Computed values

- trigonal Al1 As3 B1 Ga1 [#156], pressure: 7.5 GPa: HSE06 computed smallest direct gap 1.309 eV
- tetragonal Al4 As1 P3 [#121]: DD-r²SCANH computed smallest direct gap 2.416 eV
- Al2PAs [P3m1], +2.4% biaxial strain in the (0001) plane: LDA computed smallest direct gap 1.470 eV
- Ga4Al3PAs6 [R3m], +3% uniaxial strain along [0001]: MVS computed smallest direct gap 2.266 eV
- AgGaTe2O8 [C2/m], on the lattice of AgInTe2O8: HSE06 computed smallest direct gap 2.155 eV
- hexagonal Ba3 In1 N3 [#176]: HISS computed smallest direct gap 1.530 eV
- trigonal As2 Ca2 Sr1 [#164]: DD-r²SCANH computed smallest direct gap 2.845 eV
- AlBNP [Pmc21]: r²SCAN+rVV10 computed smallest direct gap 1.383 eV
- BaSnSSe [Pmm2], on the lattice of SrSnSSe: HSE06 computed smallest direct gap 0.442 eV
- cubic O2 Po1 [#225]: HSE06 computed smallest direct gap 4.314 eV
- cubic Au1 Ba1 Ca1 P1 [#216]: PBEsol computed smallest direct gap 0.781 eV
- orthorhombic Ag1 Al1 C4 N2 P2 [#35]: HSE06 computed smallest direct gap 4.266 eV
- monoclinic Hg1 Mg1 O3 Zn1 [#10]: rMS-RPBEl computed smallest direct gap 1.043 eV
- monoclinic As1 P1 Pd1 Rb2 [#11], (001) plane strained biaxially by +1.2%: GLLB-SC computed smallest direct gap 2.345 eV
- orthorhombic H2 I1 Rb1 S1 [#51]: mBEEF computed smallest direct gap 4.328 eV
- rhombohedral Cl1 Na1 Se1 Sr1 [#160]: DD-r²SCANH computed smallest direct gap 4.750 eV
- tetragonal Br2 Ca1 Cl1 Sb1 Sr2 [#123]: rev-vdW-DF2 computed smallest direct gap 1.599 eV
- tetragonal Mo1 S6 W1 [#85]: HSE06 computed smallest direct gap 1.887 eV
- monoclinic Cl1 Sb1 Se1 [#12]: HISS+SOC computed smallest direct gap 2.187 eV
- greenockite (CdS): WC computed smallest direct gap 1.004 eV; vs measured: band gap 2.42 eV (hexagonal)
- orthorhombic Ba1 O3 [#41], pressure: 5 GPa: r2SCAN computed smallest direct gap 3.300 eV
- tetragonal Ga1 P1 Se4 [#112], pressure: 1 GPa: r²SCAN+D3(BJ) computed smallest direct gap 1.685 eV
- trigonal Cs1 La1 Se2 [#164]: SCAN computed smallest direct gap 2.872 eV
- LuSbO4 [P2/c]: HSE06 computed smallest direct gap 4.514 eV, shear modulus (Hill average) 74.22 GPa, Young's modulus (Hill average) 191.1 GPa, Poisson's ratio (Hill average) 0.287, longitudinal speed of sound in a polycrystal 5.577 km/s, transverse speed of sound in a polycrystal 3.047 km/s
- CaWO4 [I41/a], +3.38% shear strain between [110] and [001]: HSE06 computed smallest direct gap 5.825 eV, energy relative to the unstrained cell 1.434 meV/atom, shear stress 1.029 GPa
- wurtz-stannite AgCd2GaSe4 [Pmn21]: HISS computed smallest direct gap 1.975 eV, hole mass (harmonic mean over directions) 0.378 m_e; vs measured: band gap 1.7 eV (293 K, optical absorption edge)
- tetragonal Ag1 Cs1 Po1 [#129]: TASK computed smallest direct gap 1.799 eV
- TiSiO4 [Cmmm], at 10 GPa: PBE0 computed smallest direct gap 3.456 eV
- trigonal Al1 As1 In1 P1 [#156]: PBEsol computed smallest direct gap 0.870 eV
- rhombohedral Al3 As2 In1 Sb2 [#160], pressure: 1.5 GPa: HSE06 computed smallest direct gap 1.192 eV
- Cu2In4SbPTe4 [C222]: HSE06 computed smallest direct gap 0.721 eV, hole mass (harmonic mean over directions) 0.150 m_e
- monoclinic Hf1 K2 Pb1 Te4 [#10], pressure: 1 GPa: r²SCAN+rVV10 computed smallest direct gap 0.590 eV